Simulation summary

KNa₂CuO₂ (space group I4/mmm)
functional: WC
E_form: -1.18 eV atom⁻¹

Cd₂SiS₄ (space group I4̄2m)
functional: DFT-LDA
V/N: 22.9 Å3/atom

LiInS2 (space group R-3m)
functional: MACE-MPA-0+D3(BJ) (machine-learned potential)
V/N: 18.1 Å3/atom
experimental value: LiInS2 (Pna21): volume 22.43 Å³/atom (diffraction)

CsRbAu₂H₆ (space group I4̄m2)
functional: r2SCAN+D3(BJ)
E_form: -0.25 eV atom⁻¹

Hf₂ZrWN₄ (space group P3m1)
functional: DFT-LDA
calculated energy gap: 0.00 eV

Ba₄Pt (space group Pm3̄m)
functional: SG4
E_form: -0.31 eV atom⁻¹

GeNb₂SiSb₂ (space group P4̄m2)
functional: DFT (PBEsol)
V/N: 18.3 Å3/atom

In2C3N6 (space group R32)
functional: r2SCAN meta-GGA
V/N: 14.4 Å3/atom